Calculated properties

tetragonal perovskite barium metatitanate; vdW-DF-cx; volume 12.8 Å³ per atom; vs lab value: volume 12.81 Å³/atom (298 K, diffraction)
monoclinic AlCrB$_3$ (Cm), -3% biaxial (001) strain at constant perpendicular cell length; MACE-MPA-0 (machine-learned potential); energy relative to the unstrained cell 31.28 meV/atom; mean in-plane stress, positive in tension -20.24 GPa